BiAs3 (R-3m), (0001) surface, 3.7 Å film by LDA (remark: doubtful: it includes the strain energy of another functional's geometry) -> surface energy 0.3 J/m2
Mn2CoAl3 intermetallic (P4/mmm, tetragonal), neutral Mn_Al center (12-fold site), 24-atom cell by r²SCAN -> mean outward shift of the defect site's first shell of neighbours 0.009 Å, largest shift of a host atom 0.020 Å
BaCuCrTe3 (P21/m), (010) surface, 6.3 Å film by MACE-MPA-0 (machine-learned potential) -> surface energy 0.4 J/m2
copper sulfate (CuSO4) (P-42c, tetragonal) by LDA -> density of states within about 0.4 eV of the Fermi level 0.546 states/eV per atom, spin polarisation near the Fermi level -42.85 %, largest spin moment on one atom 0.579 μB [experiment: CuSO4 (CuSO4 type, Pnma): ordered moment = 0.8 μB (for Cu, neutron diffraction)]
Ca2PbI6 (calcium lead iodide) (P-31m, trigonal) by rVV10 (remark: without LO-TO splitting) -> highest zone-center phonon 185 cm-1
CsMgI3 (P63/mmc), (10-10) surface, 7.0 Å film by r²SCAN+D4 -> computed smallest direct gap 4.296 eV [experiment: bulk CsMgI3 (CsNiCl3 type, P63/mmc): band gap = 4.8 eV (approximate value)]
MgZrAl intermetallic (P-62m, hexagonal), (10-10) surface plane, 6.8 Å film by r²SCAN+rVV10 -> work function 3.9 eV
Al2GeTe (I-42d, tetragonal), (110) surface plane, 14.8 Å film by r²SCAN -> computed smallest direct gap 1.018 eV
ScHf2Si2 (scandium hafnium silicide) (P4/mbm, tetragonal), (100) surface plane, 7.0 Å film by HSE -> work function 3.6 eV
K8Au2TeCl5 (Cmmm, orthorhombic), far pair by LDA (remark: doubtful: it includes the strain energy of another functional's geometry) -> interaction energy of the pair (negative for attraction) 0.020 eV
SrGeTeO6 (P312, trigonal), (11-20) surface plane, 5.1 Å film by HSE -> electron affinity 3.2 eV
KRbNaIrBr6 (Cm) by GGA-PBEsol -> energy of mixing from Rb2NaIrBr6 and K2NaIrBr6 in the P-3m1 structure 0.201 meV/atom
SrCaNiZn intermetallic (R3m, rhombohedral), neutral V_Zn center, 28-atom cell by vdW-DF2 -> density of states within about 0.4 eV of the Fermi level 0.677 states/eV per atom
SrLaCo intermetallic (Cmcm, orthorhombic), (001) surface plane, 3.9 Å film by HSE (remark: doubtful: it includes the strain energy of another functional's geometry) -> surface energy 0.5 J/m2
FeSi-type RuSi (P213), Pd substituting for Si, 25% Pd by AM05 -> computed gap between filled and empty levels 0.000 eV
LiZnCdGaSe4 (I-4) by PBEsol+U -> volume 24 Å³/atom
HfTiNbMn3 intermetallic (I4/mmm, tetragonal) by revTPSS (remark: doubtful: it includes the strain energy of another functional's geometry) -> energy of mixing from Ti2NbMn3 and Hf2NbMn3 in the P4/mmm structure 23.78 meV/atom
V2TaNb2C5 (vanadium tantalum niobium carbide) (C2/m, monoclinic), (110) surface plane, 11.6 Å film by r²SCAN -> density of states within about 0.2 eV of the Fermi level 0.406 states/eV per atom
Ag2CuIn4 intermetallic (C2/m, monoclinic), (100) surface plane, 11.9 Å film by r²SCAN+SOC (remark: doubtful) -> work function 3.9 eV
zeta-Ti4N3 by MACE-MPA-0 (machine-learned potential) -> formation energy -1.6 eV/atom
ScSbNi2O6 (R3, rhombohedral) by r²SCAN -> largest spin moment on one atom 1.621 μB [experiment: ordered moment = 1.72 μB (for Ni, 4 K, neutron powder diffraction)]
Ti2CrZn intermetallic (P4/mmm, tetragonal), Ta_Ti center, 1 in 16 by r²SCAN+SOC -> substitution energy 0.1 eV
MoReS3Se (P2/m, monoclinic) by r²SCAN+D3(BJ) -> volume 18 Å³/atom
Au7Ag6 intermetallic (R-3m, rhombohedral), (10-11) surface plane, 9.3 Å film by HSE (remark: doubtful: it includes the strain energy of another functional's geometry) -> surface energy 0.8 J/m2